{"compound": "W₃Mn₃Pt₂", "space_group": "P6̄m2", "system": "-3% biaxial strain in the (11-20) plane", "method": "DFT-PBE", "volume per atom [Å3/atom]": 13.7}
{"compound": "Mg₃MnO₄", "space_group": "C2/m", "method": "DFT-PBEsol", "volume per atom [Å3/atom]": 9.7}
{"compound": "ZrGeO₄", "space_group": "P4̄m2", "system": "at 12 GPa", "method": "rigid-ion Morse (force field)", "volume per atom [Å3/atom]": 9.9, "measured": "ZrGeO4 (I41/a) at ambient pressure: volume = 10.41 Å³/atom (diffraction)"}
{"compound": "HgZnSSe", "space_group": "P3m1", "system": "-2.4% biaxial strain in the (10-10) plane", "method": "DFT-PBEsol", "volume per atom [Å3/atom]": 23.4}
{"compound": "NbTi₃C₄", "space_group": "Pmmm", "system": "-1.2% biaxial strain in the (001) plane", "method": "DFT-PBEsol", "volume per atom [Å3/atom]": 10.0}
{"compound": "PbSi₅", "space_group": "P3m1", "method": "DFT-PBEsol", "volume per atom [Å3/atom]": 22.7}
{"compound": "CdHgZn₂S₄", "space_group": "P3m1", "system": "+1% biaxial strain in the (0001) plane", "method": "DFT (r2SCAN)", "volume per atom [Å3/atom]": 22.8}
{"compound": "Ni₄GeSi", "space_group": "Pmmn", "system": "-0.8% uniaxial strain along [010]", "method": "DFT-PBE", "volume per atom [Å3/atom]": 11.4}
{"compound": "HfSnO₄", "space_group": "Cmmm", "system": "-0.5% biaxial strain in the (001) plane", "method": "DFT (r2SCAN)", "volume per atom [Å3/atom]": 12.2}
{"compound": "SnSiO₄", "space_group": "P2₁", "method": "rigid-ion Morse (force field)", "remark": "doubtful: it relaxed to a cell whose proportions differ from the given one's by over 8%", "volume per atom [Å3/atom]": 14.5}
{"compound": "Mg₃Cu₃As₄", "space_group": "P4̄3m", "system": "+1% biaxial strain in the (001) plane", "method": "DFT-PBE", "volume per atom [Å3/atom]": 20.6}
{"compound": "MgZn₇O₈", "space_group": "P3m1", "system": "-2% biaxial strain in the (0001) plane", "method": "DFT-PBEsol", "volume per atom [Å3/atom]": 11.6}